Calculated properties

Chevrel-phase Mo6SnS8, +0.8% [0001] uniaxial strain | PBEsol (remark: doubtful) | electronic DOS in a window of about ±0.4 eV centered on the Fermi energy 0.468 states/eV per atom
TiFeCoPt in #99, +1% [110] uniaxial strain | PBE | magnetization M 0.85 μB per atom
YTl3 in #221, constrained to the YIn3 lattice | PBE | electronic DOS in a window of about ±0.2 eV centered on the Fermi energy 0.420 states/eV per atom
AlPS4 in #112, ε_biax = +2% in the (001) plane | rev-vdW-DF2 | wavenumber of the lowest-lying optical phonon at the Brillouin zone centre (negative if imaginary) 67.95 cm⁻¹
PbCdTe2 in #156, pressurized to 2 GPa | HSE06 | calculated minimum direct energy gap 1.722 eV
LuTaO4 in #71 | MACE-MPA-0+D3(BJ) (machine-learned potential) | enthalpy of formation -3.45 eV/atom
RuVO4 in #113 | SevenNet-l3i5 (machine-learned potential) (remark: doubtful: it relaxed to a cell whose proportions differ from the given one's by over 8%) | bulk modulus 208 GPa
CaLa2Sc in #164 | optB88-vdW | average volume per atom 35.2 Å³/atom
CoCrCl6, sheet, +2% uniaxial strain along a shortest lattice vector | LDA | magnetization M 0.38 μB per atom
Bi2SbTe3 in P-3m1, -0.8% biaxial strain in the (0001) plane | r²SCAN | average volume per atom 32.5 Å³/atom
YRh2Si2 in #139 | PBEsol | ρ_calc 7.296 g/cm³ | mean NN distance 2.517 Å | lattice constant a 4.013 Å | lattice constant c 9.916 Å | ⟨d_NN⟩ (Rh site, 4-fold coordination) 2.375 Å [experiment: a = 4.018, c = 9.897 Å (powder, X-ray diffraction)]
BeSe in #136 | PW91 | calculated electronic band gap 2.93 eV [experiment: BeSe (F-43m): band gap = 4.0 eV]
MgPbS2 in #59 | PBEsol | lattice constant a 3.840 Å | lattice constant b 5.691 Å | lattice constant c 7.958 Å | ρ_calc 5.645 g/cm³ | mean NN distance 2.657 Å | distance from sulfur to the closest atom in its first coordination shell 2.589 Å
ScZn2 in I4/mmm | PBEsol | ρ_calc 5.927 g/cm³ | mean NN distance 2.712 Å | lattice constant a 3.012 Å | lattice constant c 10.85 Å | ⟨d_NN⟩ (Zn site, 14-fold coordination) 2.961 Å
CsCl-type CoSi in Pm-3m, at 1.5 GPa | PBEsol (remark: without LO-TO splitting) | highest optical phonon frequency at Γ 289 cm⁻¹ [experiment: CoSi (P213) at ambient pressure: highest zone-centre phonon = 420 cm⁻¹ (single crystal, infrared reflectivity)]
NbWS3Se in P3m1, -1.2% biaxial strain in the (0001) plane | GFN1-xTB (tight binding) (remark: doubtful: the average over energy may be far from the value at the Fermi level itself, and can even change the other way) | electronic DOS in a window of about ±0.2 eV centered on the Fermi energy 0.757 states/eV per atom
BGaAlP3 in Imm2 | PBE | electron effective mass 0.36 mₑ
ordered MoSe0.25Te1.75 in #156 | HSE06@PBE | calculated minimum direct energy gap 1.069 eV
Na4MgAu in #97 | PET-OMAD-S (machine-learned potential) | enthalpy of formation -0.09 eV/atom
CaPd2As2 in #139, ε_biax = -4.5% in the (001) plane | r²SCAN | lattice constant a 4.111 Å | lattice constant c 10.78 Å | ρ_calc 7.340 g/cm³ | mean NN distance 2.627 Å | distance from calcium to the closest atom in its first coordination shell 3.158 Å | largest Ca–ligand distance in the first coordination shell 3.390 Å [experiment: unstrained CaPd2As2 (I4/mmm): a = 4.299, c = 10.102 Å]
Zr2Sn2SSe7, sheet | PBE | WF 5.77 eV
RhPtAl2 in #123 | MACE-MPA-0 (machine-learned potential) | average volume per atom 14.1 Å³/atom
Ta2V3C5 in #187 | SevenNet-l3i5 (machine-learned potential) | average volume per atom 10.1 Å³/atom
B2 RhAl | LDA | elastic tensor component C44 118.9 GPa | ν_VRH 0.305 | polycrystalline longitudinal sound velocity 6.514 km s⁻¹ | transverse elastic wave velocity in the polycrystal 3.449 km s⁻¹ | elastic Debye temperature θ_D 488.9 K
4H-SiC in P63mc, started as P63mc (form 1) | PBE+D3(BJ) | enthalpy of formation -0.28 eV/atom [experiment: formation enthalpy = -66.6 kJ/mol (4H)]
O3-NaCrO2, constrained to the NaMoO2 lattice | LDA (VWN) | magnetization M 0.75 μB per atom
Si in #12 | PBEsol | lattice constant a 13.80 Å | lattice constant b 3.846 Å | lattice constant c 6.324 Å | ρ_calc 2.239 g/cm³ | mean NN distance 2.337 Å | lattice angle β of the conventional cell 96.73 ° [experiment: Si (phase not stated): density = 2.33 g/cm³ (p+ diffused layer)]
BaCaRuO4 in #107 | HSE06 | maximum spin magnetic moment on a single atom 1.134 μ_B
ordered Ta0.4Nb0.6N in #166 | MS2 | electronic DOS in a window of about ±0.2 eV centered on the Fermi energy 0.433 states/eV per atom
trigonal Cs3Sb2Cl9 in #150, pressurized to 6 GPa | revPBE+D3(BJ) | electron effective mass 0.38 mₑ
pyrite-type PdS2 in Pa-3 | PBEsol | electronic DOS in a window of about ±0.4 eV centered on the Fermi energy 0.555 states/eV per atom
TiSnS2Se2, sheet | r²SCAN | enthalpy of formation -0.85 eV/atom